hexagonal YGaO3 (space group P6_3cm, No. 185)
functional: DFT (PBEsol)
lattice parameter along the a axis: 6.037 Å
c lattice constant: 11.60 Å
measured: a = 6.065, c = 11.615 Å

tetragonal Sc2Rh5CuB2 (space group P4/mbm, No. 127), lithium replacing copper (Li_Cu), 1 in 4
functional: DFT (r2SCAN)
lattice parameter along the a axis: 9.227 Å
c lattice constant: 3.037 Å
⟨d⟩ from the doped site to its 8 NNs: 2.601 Å
volume change per atom: -0.100 %